Simulation summary

r2SCAN gives LiSi2B (P212121) (without spin polarization) a density of 2.34 g/cm³ and an atomisation energy per atom of 4.36 eV/atom. r²SCAN+U predicts that Li2Ni4TeO8 (I4/mmm) has a mean atomic volume of 9.9 Å³ per atom. PBE gives Cu2B2S3 (P31m) a mean atomic volume of 15.1 Å³ per atom. r2SCAN gives the (102) face of Mn2Fe2N (P4/mmm) a surface energy γ of 1.93 J m⁻². HSEsol predicts that RbLiAl2Se4 (P21/m) has a calculated bandgap energy of 2.90 eV. HSE06 predicts that BaNiS2 (I212121) has a calculated min. direct gap of 2.41 eV and a density of 4.52 g/cm³. In experiments on BaNiS2 (tetragonal, P4/nmm), the density is 4.93 g/cm³ (single crystal, from cell volume, X-ray). HSE06 gives CBBF (CsBe2(BO3)F2) (R32) a calculated bandgap energy of 7.68 eV. In experiments on it, the optical gap is 8.23 eV (UV absorption edge). r2SCAN gives CsKCrI4 (I-4m2) a largest atomic magnetic moment of 3.70 μ_B, a saturation magnetic polarisation Js of 0.00 T and a magnetic energy difference ΔE = E_other − EFM (lowest-energy other order) of -1 meV per magnetic atom. r²SCAN+rVV10 predicts that AgRuF6 (R-3) has a largest atomic magnetic moment of 1.56 μ_B, a saturation magnetic polarisation Js of 0.00 T and a magnetic energy difference ΔE = E_other − EFM (lowest-energy other order) of -3 meV per magnetic atom. HSE06 predicts that Ba2PtO2 (I4/mmm) has a calculated bandgap energy of 1.57 eV. r2SCAN gives Ba2Sr2Os2O9 (P321) a largest atomic magnetic moment of 1.16 μ_B and a saturation magnetic polarisation Js of 0.00 T. PBE gives LiCr2F6 (P-31c) a density of 3.68 g/cm³, an atomisation energy per atom of 4.45 eV/atom and a Fermi-level density of states of 0.31 per eV per atom.